crystal & symmetry & case & theory & remark & result & experimental value \\
\hline
Cu$_3$SbSe$_4$ & I-42m & +2% biaxial strain in the (001) plane & PBE & - & calculated E$_g$ 0.00 eV & unstrained Cu3SbSe4 (I-42m): band gap 0.31 eV (298 K) \\
NiAs-type MnSb & - & - & PBE & not the ground state & V/N 20.1 Å³ per atom & volume 21.57 Å³/atom (diffraction) \\
FeRbTe$_2$ & C2/c & on the lattice of KFeTe2 & PBE & - & calculated E$_g$ 0.26 eV & - \\
CdMg$_3$O$_8$Zn$_4$ & Pm & +1.5% biaxial strain in the (001) plane & PBE & - & distance from Mg to its farthest first-shell neighbor 2.039 angstrom; perpendicular strain ε$_⊥$ along the (001) normal -1.606 % & - \\
Mo$_2$Ni$_2$W & C2/m & +2% uniaxial strain along [100] & PBE & - & distance from Mo to its farthest first-shell neighbor 3.029 angstrom; mean ε$_{trans}$ -0.615 % & - \\
Cr$_2$Ge$_2$Sr$_3$ & Pbcm & - & PBE & - & calculated E$_{CBM}$ − E$_{VBM}$ over the mesh k-points only (may exceed the true E$_g$, taken as 0 if below 0.1 eV) 0.00 eV & - \\
SiGe7 & Cm & +2% biaxial strain in the (010) plane & Tersoff (force field) & - & strain energy per atom 9.492 meV/atom; mean in-plane stress (negative in compression) 3.295 GPa & - \\
Bi$_2$O$_6$SrTi & R32 & - & PBEsol & - & E$_{form}$ -1.91 eV atom⁻¹ & - \\
Br$_5$Cl$_3$Zr$_2$ & P1 & +1.2% biaxial strain in the (010) plane & LDA & - & calculated E$_g$ 2.65 eV & - \\
C$_2$LiSc & P4/nmm & - & PET-OMat-S (machine-learned potential) & without LO-TO splitting & maximum zone-center phonon frequency (no LO-TO splitting) 1456 cm^-1 & - \\
HfO$_6$Sr$_2$Ti & P4/m & -1.5% biaxial strain in the (001) plane & MACE-MPA-0 (machine-learned potential) & - & V/N 12.8 Å³ per atom & - \\
Ag$_4$Au$_3$In$_5$ & Cm & - & PBE & - & DOS within ~0.4 eV of E$_F$ 0.292 states/eV per atom & - \\
HfO$_9$Pb$_3$Ti$_2$ & P-3m1 & -3% biaxial strain in the (10-10) plane & r²SCAN+rVV10 & - & calculated lowest direct bandgap 2.419 eV & - \\
Ge$_4$SSnTe$_4$ & R3m & -0.75% biaxial strain in the (11-20) plane & rev-vdW-DF2 & - & unit cell dimension a 4.172 angstrom; lattice parameter c 52.98 angstrom; density 5.904 g/cm3; mean distance to the closest neighbouring atom 2.821 angstrom; min. S–1NN distance 2.741 angstrom; distance from S to its farthest first-shell neighbor 3.034 angstrom & - \\
In$_2$N$_5$Sc$_3$ & Immm & at 20 GPa & LDA & - & distance from N to its farthest first-shell neighbor 2.241 angstrom; relative volume variation -7.644 % & - \\
Mo$_3$Se$_3$Te$_5$W & Pm & -3% biaxial strain in the (001) plane & r²SCAN+D3(BJ) & - & DOS within ~0.4 eV of E$_F$ 0.250 states/eV per atom; strain energy per atom 25.53 meV/atom; mean in-plane stress (negative in compression) -5.866 GPa & - \\